DFT results

Q: What does DFT (PBEsol) give for Pb2SeTe (space group Cm)?
A: The atomic volume is 31 Å^3/atom.

Q: What does DFT (PBEsol) give for TaSiC2 (space group R3m)?
A: The atomic volume is 12 Å^3/atom.

Q: What does PET-MAD-S 1.6 (machine-learned potential) give for In4SeS3 (space group Pm) (remark: doubtful: it relaxed to a cell whose proportions differ from the given one's by over 8%)?
A: The atomic volume is 25 Å^3/atom.

Q: What does DFT (PBE) give for Pb2SnSe2Te (space group P3m1) (at p = 1.5 GPa)?
A: The atomic volume is 30 Å^3/atom.

Q: What does DFT (r2SCAN) give for rock-salt InSb (space group Fm-3m) (+1.5% biaxial strain in the (001) plane)?
A: The atomic volume is 29 Å^3/atom.
In experiments on unstrained InSb (F-43m), the volume is 33.85 Å³/atom (diffraction).

Q: What does optB86b-vdW give for TaMoC2 (space group P4/mmm)?
A: The atomic volume is 11 Å^3/atom.

Task: estimate the MACE-MPA-0+D3(BJ) (machine-learned potential) result for tetragonal BiOCl (space group P4/nmm) (uniaxially strained by -2% along [001]).
Answer: atomic volume 18 Å^3/atom
Experimentally, unstrained BiOCl (P4/nmm) has a volume of 18.52 Å³/atom (diffraction).

Task: estimate the DFT (PBEsol) result for Mo6CaS8 (space group R-3).
Answer: atomic volume 18 Å^3/atom